Simulation summary

NaCl [P63/mmc] was studied in LDA, where its computed band gap Eg equals 4.30 eV. In the lab, NaCl (Fm-3m) shows a band gap of 8.97 eV.
rutile germanium dioxide (+2% uniaxial strain along [100]) was studied in PBEsol+D3(BJ), where its computed band gap Eg equals 1.59 eV. In the lab, unstrained GeO2 (rutile, P42/mnm) shows a band gap of 4.68 eV (10 K, optical absorption).
Within GGA-PBEsol, a sheet of NbMoS2Se2 is found to have a computed band gap Eg of 0.00 eV.
Within HSE06@PBE, LaYAl2O6 [I-42m, No. 121] (-1.5% biaxial strain in the (001) plane, other dimensions held) is found to have a computed band gap Eg of 5.37 eV.
Within LDA, Zr3Ti3Hg2 [R32, No. 155] (+2% biaxial strain in the (10-10) plane) is found to have a computed band gap Eg of 0.00 eV.
NaBiF2Br2 [P4mm] (+2% biaxial strain in the (001) plane, other dimensions held) was studied in GGA-PBE, where its computed band gap Eg equals 1.64 eV.
Pb5Se2Te3 [C2/m, No. 12] (+1% biaxial strain in the (001) plane) was studied in GGA-PBEsol, where its computed band gap Eg equals 0.36 eV.
Within HSE06@PBE, cubic zinc sulfide is found to have a computed band gap Eg of 3.15 eV. As measured, ZnS (F-43m) has a band gap of 3.7 eV (sphalerite, 0 K).
ZrHf3Si8 [Cm, No. 8] (on the lattice of ZrTi3Si8) was studied in r²SCAN, where its computed band gap Eg equals 0.00 eV.
Within LDA, MnFeGaAs [P21] (+1.5% biaxial strain in the (010) plane) is found to have a computed band gap Eg of 0.00 eV.
Within LDA (VWN), α-LiFeO2-type lithium indium oxide (+2% uniaxial strain along [001]) is found to have a computed band gap Eg of 1.84 eV. Measurements on unstrained LiInO2 (tetragonal, I41/amd) find a band gap of 4.0 eV (powder, UV-vis diffuse reflectance).
aluminum nitride (-1% biaxial strain in the (10-10) plane) was studied in GGA-PBE, where its computed band gap Eg equals 4.13 eV. As measured, unstrained AlN (2H, P63mc) has a band gap of 6.2 eV (direct).